Task: estimate the LC-ωPBE result for Eu2FeH6 in Fm-3m (-1% biaxial strain in the (001) plane).
Answer: largest single-site spin moment (m_max) 6.850 Bohr magnetons, strain energy 0.988 meV per atom and direction-averaged in-plane stress σ_ip (positive for tension) -1.300 GPa

In the lab, MnCu2SiS4 (Pmn21) shows an ordered moment of 4.1 μB (for Mn, 2 K, neutron powder diffraction).
Task: estimate the AM05+U result for MnCu2SiS4 in Pmn2_1, #31.
Answer: largest single-site spin moment (m_max) 4.513 Bohr magnetons

Q: What does HSE06+D3(BJ) give for HfVI6 in C2/m, #12 (+0.75% (0001) biaxial strain)?
A: The largest single-site spin moment (m_max) is 2.580 Bohr magnetons.

Task: estimate the rVV10 result for CrAlS3 in Cmc2_1, #36.
Answer: largest single-site spin moment (m_max) 2.797 Bohr magnetons

Task: estimate the DFT-r2SCAN result for ordered MgVI0.5Br3.5 in Cm, #8 (remark: not the ground state).
Answer: largest single-site spin moment (m_max) 2.699 Bohr magnetons

When DyVO4 (I41/amd) is measured, the ordered moment is 9 μB (for Dy, 1.85 K).
Task: estimate the PBEsol+SOC result for DyVO4 in I4_1/amd, #141.
Answer: largest single-site spin moment (m_max) 4.771 Bohr magnetons and maximum absolute site-resolved orbital moment m_orb 2.756 Bohr magnetons

When unstrained YRuO3 (Pnma) is measured, the ordered moment is 0.33 μB (for Ru, 1.7 K, neutron powder diffraction).
Q: What does DFT-HSE06 give for perovskite YRuO3 (+1.6% (010) biaxial strain)?
A: The largest single-site spin moment (m_max) is 0.699 Bohr magnetons, the strain energy is 6.966 meV per atom and the direction-averaged in-plane stress σ_ip (positive for tension) is 6.078 GPa.

Task: estimate the DFT-r2SCAN result for CaRuO4 in I41/a (+0.5% biaxial strain in the (001) plane).
Answer: largest single-site spin moment (m_max) 0.905 Bohr magnetons, strain energy 0.349 meV per atom and direction-averaged in-plane stress σ_ip (positive for tension) 0.858 GPa

Task: estimate the LDA+U+SOC result for PdNiF6 in R-3 (+2.25% shear strain between [0001] and [11-20]).
Answer: largest single-site spin moment (m_max) 1.827 Bohr magnetons and maximum absolute site-resolved orbital moment m_orb 0.299 Bohr magnetons

Task: estimate the BLYP result for TiAgF6 in P-1 (+0.5% biaxial strain in the (001) plane).
Answer: largest single-site spin moment (m_max) 0.603 Bohr magnetons

Q: What does HISS give for SrMn2Sb2 in P-3m1 (+2% biaxial strain in the (0001) plane, other dimensions held) (remark: not the ground state; doubtful: it relaxed to a cell whose proportions differ from the given one's by over 8%)?
A: The largest single-site spin moment (m_max) is 4.772 Bohr magnetons, the strain energy is 8.316 meV per atom and the direction-averaged in-plane stress σ_ip (positive for tension) is 2.120 GPa.

Task: estimate the DFT-r2SCAN result for Cr2P2O7 in C2/m, #12 (remark: not the ground state; doubtful: two programs disagree under PBEsol).
Answer: largest single-site spin moment (m_max) 3.298 Bohr magnetons